Cu3Ba2O4Cl2 [I4/mmm, No. 139] by MS2 => net magnetic moment 0.1 μB per atom
1T-TiTe2 [P-3m1, No. 164] by HSE06 => formation energy -0.8 eV per atom [experiment: formation enthalpy -50.9 kcal/mol]
skutterudite CoAs3 by revPBE => elastic constant C33 232 GPa, elastic constant C44 74.9 GPa, elastic constant C66 74.9 GPa
zinc blende CdTe [F-43m, No. 216], r2SCAN+rVV10 optimized structure by AFQMC, under hydrostatic pressure (remark: in a supercell of 8 atoms, carried to the infinite crystal by the RPA) => bulk modulus 42 GPa [experiment: bulk modulus 42.4 GPa (zincblende)]
hexagonal CdSe by r²SCAN => volume 29 Å³ per atom [experiment: volume 28.05 Å³/atom (diffraction)]
CeRu2Si2 [I4/mmm] by rVV10 => bulk modulus 141 GPa
CsCl-type AuTm by r2SCAN+D4 => volume 22 Å³ per atom [experiment: volume 21.80 Å³/atom (diffraction)]
rock salt BaO [Fm-3m, No. 225], geometry optimized with r2SCAN by HISS => theoretical band gap 3.9 eV [experiment: band gap 4.2 eV (single crystal)]
Mg3Sb2 [P-3m1] by AM05 => volume 26 Å³ per atom [experiment: volume 26.18 Å³/atom (diffraction)]
Co2MnSn [Fm-3m] by revPBE => lattice constant a 6.027 Å [experiment: a = 6.003 Å (powder XRD)]
zinc-blende AlP [F-43m], on the r2SCAN structure by QSGW => theoretical band gap 3.0 eV [experiment: band gap 2.52 eV (0 K, indirect)]
FeBr2 [P-3m1, No. 164] by vdW-DF3-opt2 => spin moment of Fe 3.44 μB [experiment: ordered moment 4.4 μB (CdI2 type, for Fe, extrapolated to 0 K)]
γ-Ge3N4 by PBE+D3 => lattice constant a 8.257 Å [experiment: a = 8.213 Å (γ, spinel)]
NbCuK2S4 [Fddd, No. 70] by r2SCAN+D3 => formation energy -1.2 eV per atom
cubic Mg2Si by LAK => isotropic shear modulus 55.3 GPa, isotropic Young's modulus 128 GPa, isotropic Poisson's ratio 0.155, elastic constant C11 136 GPa, elastic constant C12 24.7 GPa, elastic constant C13 24.7 GPa [experiment: shear modulus 47.6 GPa (single crystal, isotropic average of measured single-crystal elastic constants), Young's modulus 120 GPa (antifluorite), Poisson's ratio 0.18, C11 121 GPa (single crystal, 298 K, adiabatic), C12 22 GPa]
3C-SiC [F-43m] by PBE => bulk modulus 213 GPa [experiment: bulk modulus 221 GPa (zinc-blende (B3, 3C), powder, 300 K, in situ synchrotron XRD)]
C15 ZrMo2 [Fd-3m] by OFR2 => lattice constant a 7.558 Å [experiment: a = 7.598 Å (Laves)]
kamiokite (Mo3Fe2O8) by BEEF-vdW => theoretical band gap 0.0 eV [experiment: band gap 1.0 eV (polar hexagonal A2Mo3O8 (kamiokite type), single crystal, optical transmittance)]
zinc blende ZnS by revPBE (remark: without LO-TO splitting) => highest zone-center phonon frequency 250 cm⁻¹ [experiment: highest zone-centre phonon 277.5 cm⁻¹ (16 K, Raman scattering)]
phenakite (Be2SiO4) by HSEsol => formation energy -3.0 eV per atom [experiment: formation enthalpy -2149.3 kJ/mol (phenacite, 298 K)]
BaCu2GeS4 [P3121] by optB88-vdW => volume 22 Å³ per atom [experiment: BaCu2GeS4 (P31): volume 21.65 Å³/atom (diffraction)]
alpha-Cd3P2 by BLYP => volume 26 Å³ per atom [experiment: Cd3P2 (Pn-3m): volume 22.25 Å³/atom (diffraction)]
NaSb [P21/c, No. 14] by r2SCAN-L => volume 29 Å³ per atom [experiment: volume 29.80 Å³/atom (diffraction)]
YSAG (Al3Sc2Y3O12) by rVV10 => formation energy -3.6 eV per atom